{"compound": "tungsten ditelluride (WTe2)", "system": "bromine-for-tellurium substitution (site 1 of 2) in a sheet, 12.5% Br doping", "method": "PBE", "remark": "doubtful", "WF [eV]": 4.40}
{"compound": "NbVC2", "space_group": "P-6m2", "system": "(11-20) face, 4.5 Å thin film", "method": "r2SCAN", "calculated band gap [eV]": 0.00}
{"compound": "zinc silicate (Zn2SiO4)", "space_group": "Pbam", "system": "(010) face, 9.4 Å thin film", "method": "LDA", "remark": "doubtful: it includes the strain energy of another functional's geometry", "surface energy γ [J m-2]": 1.51}
{"compound": "ordered Hf0.5Zr0.5", "space_group": "R-3m", "system": "(10-10) face, 4.5 Å thin film", "method": "PBEsol", "surface energy γ [J m-2]": 1.81}
{"compound": "thallium gallium telluride (TlGaTe2)", "space_group": "I4/mcm", "system": "(101) face, 5.3 Å thin film", "method": "LDA", "EA [eV]": 4.43}
{"compound": "1T-hafnium diselenide", "space_group": "P-3m1", "method": "PBE", "calculated band gap [eV]": 0.61, "lab value": "band gap = 1.0 eV (295 K, scanning tunnelling spectroscopy)"}
{"compound": "bcc iron", "method": "LDA", "density of states N(E) averaged over approximately EF ± 0.4 eV [states/eV per atom]": 0.995, "spin polarization ratio near the Fermi energy [%]": 28.59, "highest spin moment of any atom [μ_B]": 2.130, "lab value": "ordered moment = 2.2 μB (for Fe, polarized neutron diffraction)"}
{"compound": "ZnCd2SeTe2", "space_group": "Imm2", "system": "(010) face, 6.6 Å thin film", "method": "LDA", "E_vac − E_VBM [eV]": 5.38}
{"compound": "ordered Mg0.8Zn0.2O", "space_group": "R-3m", "system": "neutral magnesium vacancy (site 1 of 2), vs. pure elements, 40 atoms/cell", "method": "LDA", "remark": "doubtful: it includes the strain energy of another functional's geometry", "defect formation enthalpy ΔHf [eV]": 8.64}
{"compound": "Sn2Si3C2Ge3", "space_group": "R3m", "system": "(11-20) surface, 7.4 Å film", "method": "LDA", "density of states N(E) averaged over approximately EF ± 0.2 eV [states/eV per atom]": 0.303}
{"compound": "zinc-blende mercury selenide", "system": "(110) face, 17.4 Å thin film", "method": "LDA", "remark": "doubtful: it includes the strain energy of another functional's geometry", "surface energy γ [J m-2]": 0.31}
{"compound": "3R-copper indium oxide", "method": "PBEsol", "calculated maximum bandgap in the neighbourhood of the Fermi energy [eV]": 0.359, "calculated energy gap between occupied and unoccupied states [eV]": 0.359}
{"compound": "Ba2SnO4", "system": "(001) film, about 13 Å thick, with Sr for the outermost Ba", "method": "LDA", "remark": "doubtful", "vertical distance between the top and bottom atoms [Å]": 10.58}
{"compound": "In2Ga2P3Bi", "space_group": "Cm", "system": "(010) face, 6.1 Å thin film", "method": "LDA", "calculated Eg^dir [eV]": 0.418}
{"compound": "InCa2N", "space_group": "Cmcm", "method": "PBEsol", "mean atomic volume [A^3/atom]": 21.3, "lab value": "volume = 22.16 Å³/atom (diffraction)"}
{"compound": "Hf2GeSiO8", "space_group": "I-4", "system": "neutral Hf vacancy (site 1 of 2), 24-atom cell", "method": "PBE", "cell spin magnetic moment [μ_B]": 4, "highest spin moment of any atom [μ_B]": 0.573}